| Compound | Symmetry | System | Functional | Remark | Result | observed |
|---|---|---|---|---|---|---|
| GeHfO4 | Cmmm | - | PBE | - | CBM effective mass 0.32 m_0 | - |
| GeSi2N4 | Cc | -2% biaxial strain in the (001) plane | GFN1-xTB (tight binding) | doubtful | harmonic average of the effective mass of holes over crystal directions 2.598 m_0 | - |
| ordered Hf0.25Zr0.75S2 | P1 | - | PBEsol | - | harmonic average of the effective mass of holes over crystal directions 0.430 m_0 | - |
| FeOCl | P2/c | -1.5% uniaxial strain along [100] | HSE03 | - | highest spin moment of any atom 3.884 μB | - |
| 4H-Cu | P6_3/mmc | +1.5% uniaxial strain along [11-20], other dimensions held | PBEsol | - | density of states at the Fermi level 0.298 states/eV per atom; avg. Fermi velocity vF 10.01 10⁵ m/s; total energy per atom referenced to zero strain 1.748 meV/atom; tension-positive uniaxial stress 3.748 GPa | - |
| VC | P-6m2 | -2% biaxial strain in the (0001) plane | r²SCAN | - | density of electronic states g(E) within roughly 0.2 eV on either side of the Fermi level 0.348 states/eV per atom; avg. Fermi velocity vF 3.892 10⁵ m/s; spin polarization around the Fermi energy 0.62 %; highest spin moment of any atom 0.754 μB; total energy per atom referenced to zero strain 14.89 meV/atom; mean biaxial stress (tension positive) -12.89 GPa | - |
| Fe4Co3Pd | P4/mmm | - | EAM (force field) | doubtful: it relaxed to a cell whose proportions differ from the given one's by over 8% | lowest ω_opt(Γ) (< 0 if imaginary) 82.27 cm-1 | - |
| ordered Sr0.5Ca0.5CoO2 | I4/mmm | - | PBE | - | net magnetic moment μ 0.52 Bohr magnetons per atom | - |
| H2Mg2SiO5 | Imm2 | +1% biaxial strain in the (001) plane | PBEsol | - | cell volume per atom 11.7 Å3/atom | - |
| Ti7NiSi8 | Pm | +2.4% biaxial strain in the (001) plane | SevenNet-l3i5 (machine-learned potential) | - | total energy per atom referenced to zero strain 12.24 meV/atom; mean biaxial stress (tension positive) 5.313 GPa | - |
| ordered Sn0.5Si0.5O2 | Cmmm | -1% biaxial strain in the (010) plane | PBEsol | - | unit cell dimension a 6.213 Å; unit-cell parameter b 6.452 Å; lattice constant c 2.927 Å; ρ 5.967 g/cm3; nearest-neighbor distance averaged over all atoms 1.824 Å; shortest O–X distance (X in the first shell) 1.742 Å | - |
| ordered TiTa0.5Nb0.5Co4 | R3m | at 2.5 GPa | PBEsol | - | cell volume per atom 11.9 Å3/atom | - |
| TaPtS4 | P2/m | - | PBE+D3(BJ) | - | ρ 7.309 g/cm3; nearest-neighbor distance averaged over all atoms 2.428 Å; unit cell dimension a 5.480 Å; unit-cell parameter b 3.498 Å; lattice constant c 5.977 Å; lattice angle β of the conventional cell 90.51 deg | - |
| AcN | P6_3mc | -0.75% biaxial strain in the (0001) plane | LDA | - | density of electronic states g(E) within roughly 0.2 eV on either side of the Fermi level 0.080 states/eV per atom | - |
| NiCu3 | R-3m | +1% biaxial strain in the (0001) plane | MEAM (force field) | - | total energy per atom referenced to zero strain 2.121 meV/atom; mean biaxial stress (tension positive) 2.847 GPa | - |
| GeSi6 | R3m | +2% biaxial strain in the (0001) plane, other dimensions held | PBEsol | - | nearest-neighbor distance averaged over all atoms 2.378 Å; shortest Ge–X distance (X in the first shell) 2.415 Å; maximum first-shell Ge–neighbour separation r_max 2.418 Å | - |
| WMo2Si6 | C222 | -4.5% biaxial strain in the (001) plane | PET-MAD-S 1.6 (machine-learned potential) | - | total energy per atom referenced to zero strain 78.28 meV/atom; mean biaxial stress (tension positive) -24.18 GPa | - |
| δ-MoN | P63mc | -2% uniaxial strain along [0001] | WC | - | density of electronic states g(E) within roughly 0.4 eV on either side of the Fermi level 0.391 states/eV per atom | - |
| Ba2TiTaO6 | P4/mmm | - | PBE | - | formation energy per atom -3.02 eV atom⁻¹ | - |
| bcc In | - | - | PET-MAD-S 1.6 (machine-learned potential) | - | cell volume per atom 26.4 Å3/atom | In (I4/mmm): volume = 26.02 Å³/atom (diffraction) |
| BaPt2S3 | P4_12_12 | - | revPBE | doubtful: it includes the strain energy of another functional's geometry | formation energy per atom -0.93 eV atom⁻¹ | - |
| Zn3S2Se | P3m1 | -2.4% biaxial strain in the (11-20) plane | Stillinger-Weber (force field) | - | total energy per atom referenced to zero strain 10.88 meV/atom; mean biaxial stress (tension positive) -3.641 GPa | - |
| SrIn2 | P6_3/mmc | +1% uniaxial strain along [1-100] | PBE | - | density of electronic states g(E) within roughly 0.2 eV on either side of the Fermi level 0.178 states/eV per atom; total energy per atom referenced to zero strain 0.547 meV/atom; tension-positive uniaxial stress 0.566 GPa | - |
| L12 PtAu3 | Pm-3m | - | r²SCAN | - | unit cell dimension a 4.077 Å; ρ 19.25 g/cm3; nearest-neighbor distance averaged over all atoms 2.883 Å; shortest Pt–X distance (X in the first shell) 2.883 Å; maximum first-shell Pt–neighbour separation r_max 2.883 Å | - |